DFT results

- B2NSb (P-6m2): LDA formation energy 1.53 eV per atom
- Cs3Bi7Se12 (Cm), +2% uniaxial strain along [100]: r²SCAN hole mass (harmonic mean over directions) 0.314 m_e
- Bi4AsO4I (C2/m), +0.75% uniaxial strain along [001]: r²SCAN longest distance from Bi to its first shell of neighbours 2.455 Å, mean transverse strain -0.153 %
- V₂SSe₃ (#156), ε_biax = +2% in the (0001) plane, all other strains zero: PBE+D3(BJ) magnetic moment 0.28 μB per atom
- BaAgMn₂F₇ (#74): PBE+U lattice constant a 7.833 Å, lattice constant b 8.206 Å, lattice constant c 11.07 Å
- carbon (C), 2D form, uniaxially strained in-plane by +2%, normal to a shortest lattice vector: PBE (remark: doubtful: the k-mesh, or the interpolation on it, may be too coarse; without LO-TO splitting) highest zone-center phonon 1541 cm⁻¹
- Hf₃P₂S₃ (#189), ε_biax = +1% in the (0001) plane, all other strains zero: PBE (remark: doubtful) energy relative to the unstrained cell 3.614 meV/atom
- vacancy-ordered double perovskite Cs2PtCl6 (Fm-3m): PBEsol volume 29.4 Å³ per atom; vs measured: volume = 29.35 Å³/atom (diffraction)